Calculations on Al3PNSb in Imm2 with PBE+D4 yield a theoretical E_gap of 0.00 eV.

With DFT-PBE, we obtain for Nb2O5 in #55 (+0.75% biaxial strain in the (010) plane) a theoretical E_g^dir of 2.513 eV. When unstrained Nb2O5 (orthorhombic T-phase, Pbam) is measured, the band gap is 3.42 eV (powder, UV-vis spectroscopy).